First-principles data

AlB2-type ZrB2 (space group P6/mmm) / HSE06+D3 / mean atomic volume: 9.8 Å3/atom; vs lab value: volume = 10.18 Å³/atom (diffraction)
K2Ca(CO3)2 (space group R-3m) / r2SCAN+D3 / mean atomic volume: 13.4 Å3/atom; vs lab value: volume = 13.83 Å³/atom (diffraction)
NaGe3P3 (space group Pmc2_1) / PBE0 / mean atomic volume: 22.9 Å3/atom; vs lab value: volume = 22.51 Å³/atom (93 K, diffraction)
In3Lu5 (space group P6_3/mcm) / BEEF-vdW / mean atomic volume: 27.6 Å3/atom